| Compound | Symmetry | System | Functional | Remark | Result | experiment |
|---|---|---|---|---|---|---|
| LaSbO<sub>4</sub> | I4<sub>1</sub>/a | - | LDA | doubtful: it includes the strain energy of another functional's geometry | formation energy from the elements -2.68 eV per atom | - |
| PbRhCl<sub>6</sub> | R-3m | - | r²SCAN | without LO-TO splitting | highest phonon wavenumber at q = 0 (without LO–TO splitting) 321 cm-1 | - |
| Rb2Sb2STe3 | P1 | - | GGA-PBEsol | - | hole conductivity effective mass (directional harmonic mean) 1.601 m₀; Voigt–Reuss–Hill shear modulus 5.36 GPa; E<sub>Hill</sub> 14.03 GPa; Poisson's ratio ν<sub>H</sub> in the Hill approximation 0.308; polycrystalline P-wave velocity 2.081 km s⁻¹; polycrystalline shear wave velocity 1.096 km s⁻¹ | - |
| Ag2GeO3 | P212121 | - | optPBE-vdW | - | cell volume per atom 15.0 A^3/atom | - |
| Hf<sub>2</sub>ZrPt<sub>3</sub>Ni<sub>3</sub>Zn<sub>3</sub> | Imm2 | - | PET-OMat-S (machine-learned potential) | doubtful: the cell and its end members may not have kept one structure | mixing energy relative to HfPtNiZn and ZrPtNiZn in the F-43m structure 0.148 meV per atom | - |
| RuIn<sub>3</sub> | P4<sub>2</sub>/mnm | - | r²SCAN | without LO-TO splitting | highest phonon wavenumber at q = 0 (without LO–TO splitting) 246 cm-1 | - |
| Ca2Ge | Fm-3m | -1.5% biaxial strain in the (001) plane | GLLB-SC | - | calculated smallest direct gap 1.381 eV | - |
| Al<sub>3</sub>Ni<sub>2</sub> | Immm | +2% biaxial strain parallel to (100) | r²SCAN | - | DOS within ~0.2 eV of E<sub>F</sub> 0.419 states/eV per atom; strain energy E<sub>s</sub> 8.072 meV per atom; mean in-plane stress σ<sub>∥</sub> (positive = tensile) 4.849 GPa | - |
| Nb<sub>2</sub>PtSi<sub>2</sub> | Immm | - | LDA | - | formation energy from the elements -0.77 eV per atom | - |
| Cu<sub>3</sub>As | Pm-3m | - | HSEsol | - | calculated band gap 1.53 eV | - |
| HfN | P-62m | - | HSE | without LO-TO splitting | highest phonon wavenumber at q = 0 (without LO–TO splitting) 749 cm-1 | - |
| ilmenite-type ZnSiO<sub>3</sub> | - | uniaxial [1-100] strain of -0.75% | rigid-ion Morse (force field) | without LO-TO splitting | highest phonon wavenumber at q = 0 (without LO–TO splitting) 924 cm-1 | - |
| PtCd3 | P4/mmm | on the lattice of PtAu3 | r²SCAN | doubtful | average v<sub>F</sub> 9.046 10⁵ m/s | - |
| ordered ZnGe<sub>0.5</sub>Si<sub>0.5</sub>As<sub>2</sub> | I-42m | - | vdW-DF3-opt2 | - | cell volume per atom 22.4 A^3/atom | - |
| ordered Mg<sub>0.2</sub>Hg<sub>0.4</sub>Zn<sub>0.4</sub>Se | I-4m2 | - | mBEEF | - | calculated smallest direct gap 0.955 eV | - |
| V<sub>4</sub>MoAl | P4/mmm | under 2 GPa pressure | MACE-MPA-0 (machine-learned potential) | - | softest optical mode frequency at q = 0 (negative if unstable) 90.74 cm-1 | - |
| Co2FeSi | Fm-3m | -3.6% uniaxial strain along [001] | HSEsol | - | calculated band gap 0.00 eV | - |
| Hf<sub>2</sub>ZrSe<sub>6</sub> | R-3 | - | r2SCAN+D3(BJ) | - | cell volume per atom 25.3 A^3/atom | - |
| B20 MnGe | - | - | CHGNet 0.3.0 (machine-learned potential) | - | softest optical mode frequency at q = 0 (negative if unstable) 52.81 cm-1 | - |
| BaCaAlAu2 | I-4m2 | - | GGA-PBEsol | - | bulk modulus B 54 GPa | - |
| In4AlP5 | I-4m2 | - | LAK | - | calculated band gap 2.00 eV | Al0.2In0.8P (P63mc): band gap 1.8 eV (nanostructure, 300 K, broad cathodoluminescence peak assigned to the shell) |
| KICl<sub>2</sub> | R-3m | constrained to the RbICl<sub>2</sub> lattice | HSE | - | average nearest-neighbour interatomic distance 2.819 Å; avg. NN distance at the K site (14 neighbors) 3.879 Å | - |
| B4Al3Sb4As3 | R3m | - | GGA-PBEsol | - | DOS within ~0.4 eV of E<sub>F</sub> 0.126 states/eV per atom | - |
| Al3Ga3P4As2 | P3m1 | - | GGA-PBEsol | - | static dielectric constant κ 12.2 | - |
| BeZn<sub>4</sub>S<sub>5</sub> | R3m | - | r²SCAN | - | D<sub>calc</sub> 3.856 g cm⁻³; average nearest-neighbour interatomic distance 2.262 Å; lattice parameter along the a axis 3.740 Å; unit-cell edge length c 45.94 Å; avg. NN distance at the S site (4 neighbors) 2.294 Å | - |
| InAlS<sub>3</sub> | R3m | +1.5% biaxial strain parallel to (0001) | HSE06+D3(BJ) | - | calculated smallest direct gap 2.752 eV | - |
| Ag<sub>2</sub>CdI<sub>4</sub> | I-42m | - | GGA-PBEsol | - | softest optical mode frequency at q = 0 (negative if unstable) 32.31 cm-1 | - |
| Mg<sub>2</sub>ScAl | P4/mmm | - | r2SCAN+SOC | - | cell volume per atom 20.5 A^3/atom | - |
| Fr<sub>5</sub>CuO<sub>2</sub>Po | P4/mmm | - | GGA-PBEsol | - | bulk modulus B 19 GPa | - |
| RbPN<sub>2</sub> | Fd-3m | - | rVV10 | - | Voigt–Reuss–Hill shear modulus 113.1 GPa; E<sub>Hill</sub> 276.7 GPa; stiffness matrix element C11 258.6 GPa; stiffness matrix element C12 121.3 GPa; stiffness matrix element C44 158.0 GPa | - |
| In2GaAs3 | I-4m2 | - | HSEsol | - | calculated band gap 0.41 eV | - |
| Ba<sub>2</sub>IrCu | R3m | - | SevenNet-0 (machine-learned potential) | - | stiffness matrix element C11 50.25 GPa; stiffness matrix element C12 28.93 GPa; stiffness matrix element C13 -0.05 GPa; stiffness matrix element C33 -0.06 GPa; stiffness matrix element C44 -0.04 GPa | - |